* Al₂InN₆Y₃ (space group P31m): PET-OMat-S (machine-learned potential) volume 15 Å^3/atom
* MoS₂Se₂W (space group P6̄m2), at a pressure of 2 GPa: PBE+D3(BJ) volume 18 Å^3/atom
* S₂Zr (space group Fm3̄m): GFN1-xTB (tight binding) volume 20 Å^3/atom
* Ag2FeGeO4 (space group Pc): PBE+U volume 15 Å^3/atom
* Ba₃O₉Ti₂Zr (space group Amm2): PBEsol volume 13 Å^3/atom
* BaO₂STi (space group Pmm2), (010) in-plane biaxial strain of -0.8%: PBEsol volume 17 Å^3/atom
* AgAl₃Cu₂ (space group Fmm2): r²SCAN volume 15 Å^3/atom
* Ge₆Si₃Sn₅ (space group R3m), (0001) in-plane biaxial strain of -0.5%: PBEsol volume 26 Å^3/atom
* CdO₆Sn₂Zn (space group R3): PBE volume 13 Å^3/atom
* A15 Nb₃Os (space group Pm3̄n): PBE volume 17 Å^3/atom [expt.: volume = 16.93 Å³/atom (diffraction)]
* Ga₂La (space group P6/mmm): revTPSS volume 23 Å^3/atom [expt.: volume = 23.79 Å³/atom (diffraction)]
* B₅InN₆ (space group P6̄2m): PBE+D3(BJ) volume 10 Å^3/atom
* antiperovskite INa₃O, (001) in-plane biaxial strain of +1.2%: SevenNet-0 (machine-learned potential) volume 21 Å^3/atom
* C₅Si₄Sn (space group P3m1): r²SCAN volume 11 Å^3/atom
* HfSi₈Ti₃ (space group Amm2): PET-OMAD-S (machine-learned potential) volume 14 Å^3/atom
* HfO₄Sn (space group Cmmm): LDA volume 12 Å^3/atom
* N₇Ti₄Zr₃ (space group Immm): PBE volume 11 Å^3/atom
* TaTe₄ (space group P4/mcc), (001) in-plane biaxial strain of -2.4%: PBEsol volume 27 Å^3/atom [expt.: unstrained TaTe4 (P4cc): volume = 28.89 Å³/atom (diffraction)]
* orthorhombic PdSe₂: rVV10 volume 21 Å^3/atom [expt.: volume = 21.20 Å³/atom (diffraction)]
* Ni2GaSb (space group Pmn21): PBEsol volume 15 Å^3/atom
* Co₄GeSi₃ (space group R3), (101̄0) in-plane biaxial strain of -2.4%: MACE-MPA-0 (machine-learned potential) volume 11 Å^3/atom
* Ag₃AsS₃ (space group C2/c): SevenNet-0 (machine-learned potential) volume 23 Å^3/atom [expt.: volume = 21.45 Å³/atom (diffraction)]
* AsNb₂P₃Ta₂ (space group Pmm2), under uniaxial strain of +1.2% in the [100] direction: PET-OMat-S (machine-learned potential) volume 17 Å^3/atom
* SrAl2ZrO6 (space group Imm2), at 6 GPa: CHGNet 0.3.0 (machine-learned potential) volume 10 Å^3/atom
* AlF₆LiMg (space group P312): PET-MAD-S 1.6 (machine-learned potential) volume 10 Å^3/atom
* AsGa₅P₂Sb₂ (space group Cm), under uniaxial strain of -1.5% in the [001] direction: SevenNet-0 (machine-learned potential) volume 24 Å^3/atom
* GdGe₃Ni (space group P2/m): PBE+U volume 19 Å^3/atom
* Ca4Mn2O7 (space group Cmce): PBE+U volume 13 Å^3/atom
* N₆Ta₅Zr (space group C2/m): MACE-MPA-0 (machine-learned potential) volume 11 Å^3/atom
* CaO₆PbTi₂ (space group I4̄2m): MACE-MPA-0 (machine-learned potential) volume 12 Å^3/atom
* B₂Cu₂O₆Sr (space group I4/mcm), (100) in-plane biaxial strain of +3%: PBE (remark: not the ground state) volume 14 Å^3/atom [expt.: unstrained B2Cu2O6Sr (I4/mcm): volume = 12.25 Å³/atom (diffraction)]
* GeSbScTe₄ (space group I4̄m2), under uniaxial strain of +0.75% in the [001] direction: MACE-MPA-0 (machine-learned potential) volume 31 Å^3/atom